Simulation summary

formula & space group & case & measured & functional & remark & result \\
\hline
Mg₂SnSe₆O & - & free-standing 2D crystal & - & PBE+D3 & doubtful & E_vac − E_VBM 6.1 eV \\
tungsten niobium carbide (WNbC₂) & Pmm2, #25 & - & - & PBEsol & - & formation energy from the elements -0.2 eV per atom \\
ScAl2P3 & P-6m2 & - & - & MS2 & - & calculated band gap Eg 0.0 eV \\
ordered MgSn₀.₅Ge₀.₅O₃ & R3, #146 & uniaxial strain ε = +2% along [112̄0] & - & SevenNet-0 (machine-learned potential) & - & V/N 11 Å³/atom \\
GeSi2 & I-4m2 & - & - & PBEsol & - & formation energy from the elements 0.0 eV per atom \\
hafnium tungsten oxide (HfWO₄) & P4/mmm, #123 & - & - & r2SCAN & - & formation energy from the elements -2.7 eV per atom \\
NbN & Fm-3m & - & shear modulus 165 GPa (Voigt average of elastic constants measured by neutron scattering), Young's modulus 360 GPa (cubic, 298 K), C11 608 GPa (295 K, neutron scattering), C12 134 GPa (295 K, neutron scattering) & r2SCAN & - & density of states N(E) averaged over approximately EF ± 0.2 eV 0.472 states/eV per atom; average Fermi velocity 8.420 10⁵ m/s; G_Hill 118.8 GPa; E_VRH 317.2 GPa; C11 656.3 GPa; C12 153.7 GPa \\
ordered PbZr₀.₅Ti₀.₅O₃ & Amm2, #38 & uniaxial strain ε = -1% along [010] & - & PET-OMat-S (machine-learned potential) & - & strain-induced change in total energy 0.540 meV atom⁻¹; σ (uniaxial, tension positive) -1.181 GPa \\